Computed values

With PET-MAD-S 1.6 (machine-learned potential), we obtain for CuAg₂In (I4/mmm) a volume of 17 Å³ per atom.
With Stillinger-Weber (force field), we obtain for Hg5ZnSe2Te4 (P3m1) a volume of 31 Å³ per atom.
Calculations on Ag₄AuSn (C2) with PET-OMat-S (machine-learned potential) yield a volume of 19 Å³ per atom.
Calculations on YAlN₂ (C2/m) with DFT (PBEsol) yield a volume of 14 Å³ per atom.
With DFT (r2SCAN), we obtain for LaAu₂ZnAl₂ (P-3m1) a volume of 20 Å³ per atom.
In the lab, unstrained ScN (Fm-3m) shows a volume of 11.39 Å³/atom (diffraction). Calculations on cubic ScN (+4.5% uniaxial deformation along [111]) with SOGGA yield a volume of 11 Å³ per atom.
With r2SCAN+D3(BJ), we obtain for BiAs3S6 (P21/m) a volume of 23 Å³ per atom.
With r2SCAN+D3(BJ)-ATM, we obtain for Ta5V (P4/mmm) (-3% uniaxial strain along [110]) a volume of 17 Å³ per atom.
Calculations on Al₄ZrTiO₁₀ (Amm2) with r2SCAN+D3(BJ)-ATM yield a volume of 11 Å³ per atom.
Calculations on InGa3P3As (R3m) (-1% biaxial strain in the (0001) plane) with rVV10 yield a volume of 23 Å³ per atom.
In experiments on unstrained GaN (P63mc), the volume is 11.52 Å³/atom (diffraction). With Tersoff (force field), we obtain for GaN (ε_biax = +3% in the (10-10) plane) a volume of 12 Å³ per atom.
Calculations on GaAl₄P₅ (I-4) (ε_biax = +1% in the (110) plane) with TM yield a volume of 20 Å³ per atom.